Simulation summary

trigonal Ge3Sn (11-20) (P3m1, No. 156) (8.3 Å film, hydrogen-capped) was studied in r²SCAN, where its E_vac − E_CBM equals 3.38 eV. wurtzite aluminum arsenide (11-20) (P63mc, No. 186) (16.0 Å film) was studied in WC, where its E_vac − E_CBM equals 3.76 eV. In the lab, AlAs (F-43m) shows an electron affinity of 3.56 eV. Within HSE06@PBE, monoclinic gallium oxide (100) (17.9 Å film) is found to have an E_vac − E_CBM of 4.36 eV. Experiment gives it an electron affinity of 4 eV (single crystal, (100) face, photoemission spectroscopy). orthorhombic Zn2SeTe (100) (Pmn21, No. 31) (4.1 Å film) was studied in HSE06@PBE, where its E_vac − E_CBM equals 2.74 eV. orthorhombic PbCaO2 (100) (Pmma, No. 51) (7.4 Å film) was studied in PBE, where its E_vac − E_CBM equals 1.81 eV. Within LDA, a sheet of WMoSeTe3 (Pm) (3 layers) (remark: doubtful) is found to have an E_vac − E_CBM of 4.60 eV. A sheet of monoclinic Bi4SeS5 (Pm, No. 6) (3 layers) was studied in HSE06@PBE (remark: doubtful), where its E_vac − E_CBM equals 4.94 eV. Within PBEsol, the (110) surface of zinc-blende InSb (F-43m) (9.3 Å film) is found to have an E_vac − E_CBM of 3.89 eV. In the lab, it shows an electron affinity of 4.59 eV (single crystal, (110) face, photoelectric threshold minus gap). Within PBEsol, monoclinic aluminum tantalate (001) (C2/m, No. 12) (12.3 Å film) is found to have an E_vac − E_CBM of 3.05 eV. trigonal Ga3AlAs4 (11-20) (P3m1, No. 156) (10.0 Å film) was studied in WC, where its E_vac − E_CBM equals 3.85 eV. Within PBE0@PBE, trigonal Sr2MgH6 (10-10) (P-3m1, No. 164) (18.7 Å film) is found to have an E_vac − E_CBM of 0.70 eV. monoclinic SiGe2N4 (010) (P21/m, No. 11) (6.0 Å film) was studied in PBEsol, where its E_vac − E_CBM equals 4.78 eV. 3C-silicon carbide (110) (7.7 Å film, hydrogen-capped) was studied in HSE06@PBE, where its E_vac − E_CBM equals 2.67 eV. A sheet of alpha-tin monoxide (5 layers) was studied in r²SCAN+rVV10, where its E_vac − E_CBM equals 4.05 eV. As measured, SnO (P4/nmm) has an electron affinity of 3.8 eV (printed film about 4 nm thick, UPS). A sheet of Sb2Te3 (Pnma) (2 layers) was studied in PBE0@PBE, where its E_vac − E_CBM equals 3.65 eV. Within HSE06@PBE, the (100) surface of tetragonal ZrOS (P4/nmm) (7.2 Å film) is found to have an E_vac − E_CBM of 3.44 eV. Within PBE, orthorhombic tantalum pentoxide (010) (Pmmn, No. 59) (6.6 Å film) is found to have an E_vac − E_CBM of 3.66 eV. In experiments on Ta2O5 (phase not stated), the electron affinity is 3.3 eV. Within PBEsol, tetragonal beryllium oxide (100) (P42/mnm, No. 136) (11.5 Å film) is found to have an E_vac − E_CBM of 1.09 eV. In the lab, BeO (P63mc) shows an electron affinity of 1.5 eV. A sheet of monoclinic Mo2SeTe3 (P21/m, No. 11) (2 layers) was studied in LDA, where its E_vac − E_CBM equals 3.93 eV. orthorhombic Ga2AlN3 (010) (Imm2, No. 44) (18.9 Å film) was studied in PBE, where its E_vac − E_CBM equals 3.70 eV. A sheet of Sb3Ga3Se6TeS2 was studied in PBE+D3(BJ) (remark: doubtful), where its E_vac − E_CBM equals 4.47 eV. A (001) film of barium chloride (about 9 Å thick, with I for the outermost Cl) was studied in optB88-vdW, where its E_vac − E_CBM equals 2.36 eV. The (010) surface of SnSiO4 (Cmmm) (9.8 Å film) was studied in PBEsol, where its E_vac − E_CBM equals 5.85 eV. Within RPBE, a (001) film of GaN (about 8 Å thick, with Al for the outermost Ga) is found to have an E_vac − E_CBM of 2.41 eV. Within LDA, chalcopyrite copper indium diselenide (110) (I-42d, No. 122) (6.1 Å film) is found to have an E_vac − E_CBM of 4.66 eV. Measurements on CuInSe2 (chalcopyrite, I-42d) find an electron affinity of 4.58 eV (300 K). clinoenstatite-type magnesium metagermanate (001) (10.2 Å film) was studied in PBE, where its E_vac − E_CBM equals 3.82 eV. Within PBE, zinc telluride (110) (8.7 Å film) is found to have an E_vac − E_CBM of 3.50 eV. Measurements on ZnTe (cubic, F-43m) find an electron affinity of 3.53 eV (298 K). The (100) surface of rutile TiO2 (P42/mnm) (4.6 Å film) was studied in PBEsol, where its E_vac − E_CBM equals 4.75 eV. In the lab, TiO2 (rutile, P42/mnm) shows an electron affinity of 3.9 eV (approximate). A sheet of alpha-germanium selenide (2 layers) was studied in LDA, where its E_vac − E_CBM equals 3.80 eV. As measured, GeSe (Pnma) has an electron affinity of 4.27 eV (ionisation energy less the band gap). trigonal Zn4SSe2Te (11-20) (P3m1, No. 156) (4.0 Å film) was studied in PBEsol, where its E_vac − E_CBM equals 3.10 eV. Within r²SCAN+D3(BJ), wolframite-type scandium tantalate (010) (5.7 Å film) is found to have an E_vac − E_CBM of 2.96 eV. A sheet of monoclinic In2Sb2Se3Te3 (Cm, No. 8) (2 layers) was studied in PBE+D3, where its E_vac − E_CBM equals 5.00 eV.